Simulation summary

At the DFT-r2SCAN level, Cd3Zn2STe4 [Cm] shows a shear modulus (Hill average) of 18.49 GPa, a Young's modulus (Hill average) of 49.02 GPa, a Poisson's ratio (Hill average) of 0.326, a longitudinal speed of sound in a polycrystal of 3.592 km/s and a transverse speed of sound in a polycrystal of 1.827 km/s.
According to DFT-PBEsol, Cu3O2 [R-3m, rhombohedral] has a lattice constant a of 5.818 Å, a lattice constant c of 6.302 Å, a density of 6.003 g/cm³ and a mean distance to the nearest neighbour of 1.809 Å.
At the DFT-HSE06 level, MgPdGa [P2_1/c, monoclinic] shows a formation energy of -0.61 eV per atom.
At the MACE-MPA-0 (machine-learned potential) level, TiVO4 [I-4m2, tetragonal] shows a volume of 11.6 Å³ per atom.
According to LAK, Ti2W2Co2NiPt [Cmmm, orthorhombic] (remark: doubtful: it includes the strain energy of another functional's geometry) has a formation energy of -0.01 eV per atom.
According to DFT-PBEsol, EuCd [Pnma, orthorhombic] has a bulk modulus of 29 GPa.
According to r2SCAN+D3(BJ), C2H9N4Te4P [Cc] (remark: doubtful: two programs disagree under rVV10) has a hole mass (harmonic mean over directions) of 0.967 m_e.
According to DFT-r2SCAN, MgHg4Zn2Te7 [Imm2, orthorhombic] has a density of 6.615 g/cm³, a mean distance to the nearest neighbour of 2.760 Å, a lattice constant a of 4.533 Å, a lattice constant b of 4.539 Å, a lattice constant c of 45.16 Å and a mean distance from the Hg site to its 4 nearest neighbours of 2.834 Å.
According to rSCAN, Li4HF3 [Pm-3m, cubic] (+1.5% uniaxial strain along [111]) has a calculated smallest direct gap of 7.669 eV.
According to PET-OMat-S (machine-learned potential), TiWCo9Cu [R3m, rhombohedral] (+1.5% uniaxial strain along [1-100]) has a volume of 11.6 Å³ per atom.
At the DFT-PBEsol level, TaNb2W4Ti [R-3m, rhombohedral] shows a volume of 16.3 Å³ per atom.
At the DFT-r2SCAN level, Sr2CuSb2O8 [C2/m, monoclinic] shows a reflectance at 589 nm of 11.76 %, a refractive index at 589 nm of 2.032, an extinction coefficient at 589 nm of 0.134, a refractive index at 193 nm of 1.976 and an extinction coefficient at 193 nm of 0.468.
At the DFT-PBEsol level, WIr2Co [Amm2, orthorhombic] shows a bulk modulus of 351 GPa.
According to DFT-PBEsol, YbHOSe [P2_1/m, monoclinic] has a static dielectric constant of 14.0.
As measured, Sb2S3 (Pnma) has a = 11.292, b = 3.828, c = 11.205 Å (128 K, diffraction, on the paper's own axes) and a density of 4.6276 g/cm³ (stibnite, 298 K, X-ray diffraction). According to r2SCAN+D3(BJ), stibnite antimony trisulfide has a lattice constant a of 11.44 Å, a lattice constant b of 3.834 Å, a lattice constant c of 11.16 Å, a density of 4.610 g/cm³ and a mean distance to the nearest neighbour of 2.506 Å.
According to DFT-HSE06, Fe4Co4SiGe3 [P-1, triclinic] (remark: doubtful: it includes the strain energy of another functional's geometry) has an energy relative to the Pm order of -8.365 meV/atom.
At the DFT-HSE06 level, SrMgYTaO6 [F-43m, cubic] (remark: doubtful: two programs disagree under PBEsol) shows a mean electron effective mass of 1.06 electron masses.
According to DFT-PBEsol, ordered Ta0.8Nb0.2Mo [P4/mmm, tetragonal] (+0.75% shear strain between [100] and [001]) has a density of states within about 0.2 eV of the Fermi level of 0.637 states/eV per atom, an energy relative to the unstrained cell of 0.179 meV/atom and a shear stress of 0.487 GPa.
At the PET-OMat-S (machine-learned potential) level, Sr2TaPt4Si3 [P-4m2] shows a shear modulus (Hill average) of 32.96 GPa, a Young's modulus (Hill average) of 90.49 GPa, an elastic constant C11 of 157.7 GPa, an elastic constant C12 of 74.05 GPa, an elastic constant C13 of 115.9 GPa and an elastic constant C33 of 162.8 GPa.
At the LAK level, NbCo2Ag [Pm-3m] shows a formation energy of 0.45 eV per atom.
According to rVV10, Ge2Cu3ZnO6 [P4mm, tetragonal] (on the lattice of Ge2Sn3ZnO6) (remark: doubtful) has a net magnetic moment of 0.05 μB per atom.
According to TASK, Cd4MgS4Te [Imm2] has a mean electron effective mass of 0.22 electron masses.
At the DFT-HSE06 level, NiMn2NbO6 [P1, triclinic] shows a density of 5.459 g/cm³, a mean distance to the nearest neighbour of 1.940 Å, a lattice constant a of 5.080 Å, a lattice constant b of 5.152 Å, a lattice constant c of 5.503 Å and a mean distance from the Ni site to its 6 nearest neighbours of 2.116 Å.
According to DFT-r2SCAN, Lu2CoCuO6 [R-3] has a hole mass (harmonic mean over directions) of 1.882 m_e and a largest spin moment on one atom of 0.808 μB.